Task: estimate the SOGGA result for WNb3S7Te in Pm (at 1.5 GPa).
Answer: calculated band gap 0.00 eV

Task: estimate the DFT-PBEsol result for AgCuAlInS4 in I-4, tetragonal.
Answer: bulk modulus 77 GPa

Task: estimate the DFT-PBEsol result for HfTaMn2 in Fm-3m, cubic.
Answer: density 13.53 g/cm³ and mean distance to the nearest neighbour 2.655 Å

In the lab, C10H8Br2Cl2N2Pt (P-1) shows a volume of 13.07 Å³/atom (150 K, diffraction).
Task: estimate the PET-MAD-S 1.6+D3(BJ) (machine-learned potential) result for C10H8Br2Cl2N2Pt in P-1, triclinic.
Answer: volume 12.8 Å³/atom

Q: What does PET-OMat-S (machine-learned potential) give for Hf5Al4 in P63/mcm, hexagonal?
A: The bulk modulus is 108 GPa.

Q: What does r²SCAN+rVV10 give for TaPt5 in C2/m?
A: The energy of formation is -0.57 eV/atom.

Q: What does DFT-PBEsol give for BaLaTi2O6 in P4/mmm, tetragonal?
A: The energy of formation is -3.28 eV/atom.

Q: What does MACE-MPA-0 (machine-learned potential) give for Sc5In3 in C2/m, monoclinic (remark: doubtful)?
A: The bulk modulus is 63 GPa.